| Formula | Space group | Case | Functional | Remark | Result | measured |
|---|---|---|---|---|---|---|
| epsilon-zirconium(II) hydride | I4/mmm | - | r2SCAN | - | D(E) averaged from about 0.4 eV below to about 0.4 eV above EF 0.222 states/eV per atom | - |
| (110)-oriented rutile tungsten(IV) oxide surface | P42/mnm | film thickness 3.5 Å | PBEsol | - | D(E) averaged from about 0.2 eV below to about 0.2 eV above EF 0.581 states/eV per atom | - |
| ScIn2AlN4 | Pmmm | - | r2SCAN | - | calculated energy gap 1.3 eV | - |
| Hf2VRe3 | P63/mmc | - | SevenNet-l3i5 (machine-learned potential) | - | K0 231 GPa | - |
| SbNbS4 | P-6m2 | point defect Ti_Nb, sublattice concentration 1/4 | PBE | doubtful: it includes the strain energy of another functional's geometry | energy of substitution -0.2 eV | - |
| Sn2SSe | - | sheet | PBE | doubtful | electron affinity (EA) 3.4 eV | - |
| WMoS4 | - | sheet | PBEsol | - | length of lattice vector a 3.144 Å; lattice parameter b 5.445 Å; thickness d from the bottommost to the topmost atom 3.126 Å | - |
| NaBi | - | (110) film, around 7 Å thick, {100} surface in the parent cubic setting | LDA | - | vacuum work function 4.0 eV | - |
| half-Heusler ScPdSb | - | point defect Ti_Sc, sublattice concentration 1/8 | r2SCAN | doubtful | total spin magnetic moment of the cell 0.333 Bohr magnetons; largest on-site spin moment 0.343 Bohr magnetons | - |
| SnSi | R3m | - | GFN1-xTB (tight binding) | - | volume 27 Å³/atom | - |
| CrNbS2Se2 | P2/m | - | vdW-DF | doubtful: it includes the strain energy of another functional's geometry | enthalpy of formation -0.8 eV per atom | - |
| TaNb3Ru4 | - | (010) film, thickness ≈ 12 Å, indices referred to the ordered cell | WC | - | D(E) averaged from about 0.2 eV below to about 0.2 eV above EF 0.870 states/eV per atom | - |
| Ge3Si | Imm2 | (010) surface, 19.6 Å film, hydrogen-capped | r2SCAN | - | electron affinity (EA) 3.7 eV | - |
| (110)-oriented zincblende tantalum(IV) carbide surface | - | film thickness 5.1 Å | rev-vdW-DF2 | - | calculated energy gap 0.0 eV | - |
| vacancy-ordered double perovskite cesium hexachlorotellurate(IV) | Fm-3m | - | PW91 | - | calculated largest eigenvalue gap in the neighborhood of the Fermi level 2.772 eV; calculated E_gap (HOMO-LUMO) 2.772 eV | optical gap = 2.51 eV (powder, optical absorption edge) |
| (110)-oriented zircon-type hafnium(IV) silicate surface | - | film thickness 6.9 Å | LDA | - | mean nearest-neighbor separation 1.709 Å; slab thickness between the outermost nuclei 6.475 Å; closest atom–atom distance 1.618 Å | - |
| hexagonal gallium monophosphide | - | - | PW91 | - | calculated minimum vertical band gap 1.259 eV | GaP (wurtzite, P63mc): band gap = 2.13 eV (nanostructure, 4 K) |
| InAlPSb | P3m1 | neutral point defect Sb_Al, 36-atom supercell, referenced to the pure elements | PBEsol | doubtful | ΔEf 1.9 eV | - |
| (110)-oriented zincblende indium monophosphide surface | F-43m | film thickness 16.6 Å | HSE06@PBE | - | electron affinity (EA) 3.9 eV | electron affinity = 4.38 eV (single crystal, (110) face, photoelectric threshold minus gap) |
| C4A3 (Ca4Al6O13) | I-43m | - | PW91 | doubtful: it includes the strain energy of another functional's geometry | enthalpy of formation -3.1 eV per atom | - |
| MnP-type cobalt monoarsenide | - | point defect Sn_As, sublattice concentration 1/16 | r²SCAN+rVV10 | - | D(E) averaged from about 0.4 eV below to about 0.4 eV above EF 0.442 states/eV per atom; total spin magnetic moment of the cell 4.701 Bohr magnetons; largest on-site spin moment 0.678 Bohr magnetons | - |
| Ca4PSbO | I4mm | neutral O vacancy, 35-atom cell, from the pure elements | PBE | doubtful: it includes the strain energy of another functional's geometry | ΔEf 6.4 eV | - |
| (010)-oriented TiTaSi4 surface | Amm2 | film thickness 7.1 Å | PBE | doubtful: it includes the strain energy of another functional's geometry | specific surface energy 1.8 J/m² | - |
| Ga5NP3As | Imm2 | - | r2SCAN | - | volume 19 Å³/atom | - |
| PtNi3Ge2Si2 | Pm | point defect Cu_Ni (site 6 of 6), dopant: Cu, 16.7% | RPBE | - | D(E) averaged from about 0.4 eV below to about 0.4 eV above EF 0.324 states/eV per atom | - |
| (001)-oriented perovskite lanthanum titanium trioxide surface | Pnma | film thickness 5.5 Å | PBEsol | - | vacuum work function 2.6 eV | - |
| alpha-quartz SiO2 | P3221 | (0001) surface, 5.5 Å film | HSE06@PBE | - | ionization energy 9.6 eV | SiO2 (amorphous): ionisation energy = 9.4 eV |
| Ta5MoC6 | C2/m | - | PBEsol | - | closest atom–atom distance 2.186 Å | - |
| caesium magnesium bromide (CsMgBr3) | R-3m | - | revTPSS | doubtful: it includes the strain energy of another functional's geometry | enthalpy of formation -1.8 eV per atom | - |
| GST-124 (GeSb2Te4) | R3m | neutral point defect V_Ge, supercell of 28 atoms | LDA | - | calculated largest eigenvalue gap in the neighborhood of the Fermi level 0.284 eV; calculated E_gap (HOMO-LUMO) 0.000 eV | - |
| SiGe | P21/m | neutral point defect Ge_i, +2% equibiaxial strain in (001) ∥ cubic {110}, supercell size: 64 atoms, μ at the Ge-rich limit | PBE | doubtful: it includes the strain energy of another functional's geometry | ΔEf 3.6 eV | - |
| zincblende indium mononitride | - | - | GFN1-xTB (tight binding) | - | K0 78 GPa | InN (wurtzite, P63mc): bulk modulus = 126 GPa |